Simulation summary

CdZnSSe in R3m by PBEsol -> computed band-gap energy 0.68 eV [expt.: Cd0.5Zn0.5S0.5Se0.5 (wurtzite, P63mc): band gap = 2.43 eV (film, 300 K, optical transmission)]
cristobalite-type boron phosphate in I-4, no. 82 by PBEsol -> shear modulus (VRH average) 59.75 GPa, Young's modulus E in the Hill approximation 132.7 GPa, C11 145.0 GPa, C12 -37.97 GPa, C13 43.64 GPa